Q: What does PET-OMat-S (machine-learned potential) give for RuCoAl₂ (Cmmm)?
A: The bulk modulus is 180 GPa.

Task: estimate the DFT (r2SCAN) result for GaI₂ (C2).
Answer: volume 43.4 Å³/atom
In experiments on GaI2 (R3c), the volume is 39.97 Å³/atom (diffraction).

Task: estimate the HISS result for the (11-20) surface of KInO2 (P63/mmc) (5.0 Å film).
Answer: electron affinity 1.82 eV

Task: estimate the BEEF-vdW result for a neutral C interstitial in Ti4Ir3 (P63/m) (28-atom cell).
Answer: density of states within about 0.4 eV of the Fermi level 0.755 states/eV per atom

Q: What does r2SCAN+D3(BJ) give for NbReSe4 (Pm)?
A: The volume is 20.8 Å³/atom.

Task: estimate the PET-OMat-S (machine-learned potential) result for Ca₈RhAg₂ (C2/m).
Answer: shear modulus (Hill average) 9.59 GPa, Young's modulus (Hill average) 25.58 GPa, Poisson's ratio (Hill average) 0.334, longitudinal speed of sound in a polycrystal 3.520 km/s, transverse speed of sound in a polycrystal 1.758 km/s and elastic Debye temperature 186.7 K

Task: estimate the hybrid DFT (HSE06) result for ordered Zr₀.₅Ti₀.₅VMo₂N₄ (C2/m).
Answer: density of states within about 0.4 eV of the Fermi level 0.330 states/eV per atom and energy of mixing from ZrVMo2N4 and TiVMo2N4 in the P2/m structure 7.127 meV/atom

Q: What does DFT (r2SCAN) give for a Li dopant on a Mg site in MgGa₂Se₂Te₂ (C2) (1 in 5)?
A: The lattice constant a is 8.242 Å, the lattice constant b is 11.32 Å, the lattice constant c is 5.897 Å, the mean distance from the doped site to its 4 nearest neighbours is 2.657 Å and the change in volume per atom is -0.528 %.

Q: What does hybrid DFT (HSE06) give for NbV₂C (0 1 0) (Cmcm) (13.2 Å film)?
A: The density of states within about 0.2 eV of the Fermi level is 0.467 states/eV per atom.

Task: estimate the DFT (r2SCAN) result for Sr₆Ag₆Zn₁₅Ga (P1).
Answer: density of states within about 0.4 eV of the Fermi level 0.429 states/eV per atom

Q: What does DFT (PBEsol) give for a Mn dopant on a vanadium site in Nb₂VAu₂ (I4/mmm) (1 in 5)?
A: The substitution energy is 0.33 eV.

Q: What does PBEsol+DMFT give for MnSn (P6/mmm)?
A: The largest lasting moment of a d shell in the paramagnet is 2.551 μB and the largest instantaneous moment of a d shell is 2.985 μB.

Q: What does r2SCAN+D4 give for a sheet of InGa5Te4S2 (Cm) (3 layers) (remark: doubtful)?
A: The ionization potential is 5.40 eV.

Q: What does DFT (r2SCAN) give for a Ga dopant on a Sn site in ordered Sn₀.₅Ge₀.₅SSe (P2₁/m) (1 in 4) (remark: doubtful: the moment doesn't fit the electron count, so bands are partly filled on this k-mesh)?
A: The net spin moment of the cell is 0.778 μB and the largest spin moment on one atom is 0.176 μB.

Q: What does DFT (PBEsol) give for a neutral H interstitial defect in MgHf₂O₅ (Cmc2₁) (32-atom cell, from the pure elements)?
A: The formation energy is 1.78 eV.

Q: What does DFT (PBEsol) give for RhGaSb (1 1 0) (F-43m) (4.3 Å film)?
A: The surface energy is 0.97 J/m2.

Task: estimate the DFT (LDA) result for Hf substituting for Ti in TiPd2 (I4/mmm) (1 in 9) (remark: doubtful: it includes the strain energy of another functional's geometry).
Answer: substitution energy -0.47 eV

Q: What does DFT (r2SCAN) give for the (11-20) surface of Pt2Cu3Al2 (R3m) (4.1 Å film)?
A: The surface energy is 1.69 J/m2.

Q: What does DFT (PBEsol) give for KAg₃Te₂ (1 0 0) (C2/m) (15.7 Å film) (remark: doubtful: the gap is so narrow that the bands may be crossed or inverted)?
A: The calculated band gap is 0.11 eV.

Q: What does DFT (PBEsol) give for the (110) surface of Ti3W2Zn (P4/mmm) (9.0 Å film)?
A: The work function is 4.73 eV.

Task: estimate the DFT (r2SCAN) result for CoCu (R-3m).
Answer: magnetic moment 0.88 μB/atom

Task: estimate the DD-r2SCANH result for cubic HfV₂O₇ (Pa-3).
Answer: calculated widest gap near the Fermi level 5.434 eV and calculated gap between filled and empty levels 5.434 eV

Task: estimate the DFT (r2SCAN) result for PtNiCu₃ (1 1 0) (Imm2) (4.2 Å film).
Answer: mean distance to the nearest neighbour 2.482 Å, distance between the film's outermost nuclei 2.182 Å and shortest distance between two atoms 2.390 Å

Task: estimate the TM result for Zr₈Ga₃Co (P422).
Answer: formation energy -0.44 eV/atom